Simulation summary

Formula; Symmetry; Case; Functional; Remark; Result; measured
MnRhBi₃; Cmmm; -; LDA; -; calculated band gap 0.00 eV; -
fluorite HfO₂; -; -; HSEsol; -; calculated band gap 5.35 eV; HfO2 (phase not stated): band gap = 6.0 eV
Sn₂P₃O₁₀; Cm; -; TPSS; doubtful: the average over energy may be far from the value at the Fermi level itself, and can even change the other way; density of states N(E) averaged over approximately E_F ± 0.4 eV 0.228 states/eV per atom; -
CsRbRhCl4Br2; I-4m2; -; PET-OMat-S (machine-learned potential); -; "second-order elastic constant C44 7.11 GPa; isotropic Poisson ratio (VRH) 0.288; aggregate compressional wave velocity V_P 2.134 km s⁻¹; polycrystalline shear wave velocity 1.164 km s⁻¹; θ_D from the mean sound velocity 121.5 K"; -
Y₃RhPd₂Ga₃; P-62m; -; PET-OMAD-S (machine-learned potential); -; softest optical mode frequency at q = 0 (negative if unstable) 100.5 cm^-1; -
SrMnBi₂; I-4m2; at 1.5 GPa; PBEsol; -; V/N 27.3 A^3/atom; SrMnBi2 (I4/mmm) at ambient pressure: volume = 30.32 Å³/atom (diffraction)
NbFe₂Al; P4/mmm; -; HSE06; -; softest optical mode frequency at q = 0 (negative if unstable) 200.7 cm^-1; -
NaP3O8; C2/m; -; AM05; -; ΔH_f -2.04 eV/atom; -